First-principles data

With SCAN+rVV10, we obtain for Ag$_{2}$K$_{2}$SeTe (space group P-6m2) (remark: doubtful: the gap is so narrow that the bands may be crossed or inverted) a theoretical band gap of 0.12 eV.

With MS0, we obtain for RbBe2F5 (space group C2) (+6.75% shear strain between [001] and [010]) a theoretical band gap of 8.04 eV.

With DFT (LDA), we obtain for RhCo$_{3}$ (space group Pm-3m) a theoretical band gap of 0.00 eV.

Calculations on AlK$_{2}$H$_{5}$ (space group P4/mmm) with GW (G0W0@r2SCAN) yield a theoretical band gap of 4.81 eV.

With WC, we obtain for PbTi$_{2}$Zr$_{2}$Sb (space group I4mm) a theoretical band gap of 0.00 eV.

Calculations on AlGaBeTe$_{4}$ (space group I-4) with WC yield a theoretical band gap of 1.09 eV.

With DFT-PBEsol, we obtain for InAl2N3 (space group P3m1) (-1.5% uniaxial strain along [0001]) a theoretical band gap of 1.25 eV.

With DD-RSH-CAM, we obtain for InGa2AlSb4 (space group Pmm2) a theoretical band gap of 0.80 eV.

Calculations on wurtzite magnesium telluride (space group P6$_{3}$mc) (-2% strain applied along the [11-20] axis) with DD-PBE0 yield a theoretical band gap of 3.62 eV. Measurements on unstrained MgTe (β, wurtzite, P63mc) find a band gap of 3.49 eV (direct).

Calculations on Hf$_{2}$SrBa$_{3}$Se$_{8}$ (space group C2) with DFT-r2SCAN yield a theoretical band gap of 2.88 eV.

With TM, we obtain for SnGdO (space group C2/m) a theoretical band gap of 0.00 eV.

With PBEsol+SOC, we obtain for NbVO$_{4}$ (space group Cmm2) a theoretical band gap of 0.00 eV.

With TM, we obtain for beta-Sn (space group I41/amd) a theoretical band gap of 0.00 eV. Measurements on Sn (I41/amd) find a band gap of 0 eV (a metal, no gap).

Calculations on Ga$_{2}$Se$_{3}$ (digallium triselenide) (space group C2/m) with HSE06+D3(BJ) yield a theoretical band gap of 2.01 eV. Experimentally, Ga2Se3 (β, Cc) has a band gap of 1.96 eV (300 K, indirect, electroabsorption).

With GW (G0W0@r2SCAN), we obtain for K$_{2}$TeBr$_{6}$ (potassium hexabromotellurate) (space group I4/m) a theoretical band gap of 3.78 eV. Measurements on K2TeBr6 (P21/c) find an optical gap of 2.17 eV (optical).

Calculations on Si$_{5}$CGe$_{4}$ (space group R3m) (-2% strain applied along the [0001] axis) with DFT-r2SCAN yield a theoretical band gap of 0.00 eV.

With DFT-HSE06, we obtain for HfInF$_{5}$ (space group Imm2) (lattice parameters set to InTiF$_{5}$ values) a theoretical band gap of 4.15 eV.

Calculations on PbZrHf$_{2}$O$_{8}$ (space group I-4) with DFT-HSE06 yield a theoretical band gap of 3.57 eV.

Calculations on Cu$_{4}$BaP$_{2}$ (space group R-3m) with DFT-HSE06 yield a theoretical band gap of 0.00 eV.

Calculations on Ni$_{3}$Na$_{2}$Se$_{4}$ (space group Fmmm) with DFT-HSE06 yield a theoretical band gap of 1.14 eV.

Calculations on Al$_{9}$NbTaMo (space group Fmm2) with DFT-r2SCAN yield a theoretical band gap of 0.00 eV.

Calculations on K$_{2}$Po (potassium polonide) (space group I4/mmm) with HLE17 yield a theoretical band gap of 2.67 eV.

With DFT (LDA), we obtain for Ta$_{2}$P$_{2}$TeSe (space group C2) a theoretical band gap of 0.00 eV.

Calculations on orthorhombic cadmium diphosphide ((001) in-plane biaxial strain of +1.2%) with DFT-r2SCAN yield a theoretical band gap of 1.62 eV. In experiments on unstrained CdP2 (P43212), the band gap is 2.02 eV (single crystal, 293 K).